Simulation summary

| crystal | symmetry | system | measured | functional | remark | result |
|---|---|---|---|---|---|---|
| CaGeC | P4/nmm | - | - | MACE-MPA-0 (machine-learned potential) | - | volume per atom 18 Å3/atom |
| CuAlSe2 | P42/m | +1.5% biaxial strain in the (001) plane | unstrained CuAlSe2 (I-42d): band gap = 2.67 eV (295 K) | r²SCANh | - | computed minimum vertical band gap 3.915 eV; energy relative to the unstrained structure 0.390 meV atom⁻¹; average in-plane stress (σ_xx + σ_yy)/2 (tensile > 0) 0.325 GPa |
| TaSb2 | I4/mmm | - | - | r2SCAN | - | volume per atom 21 Å3/atom |
| Al3InAsSb3 | Cm | biaxially strained by +3% in the (001) plane | - | SevenNet-0 (machine-learned potential) | without LO-TO splitting | maximum zone-center phonon frequency (no LO-TO splitting) 280 cm-1 |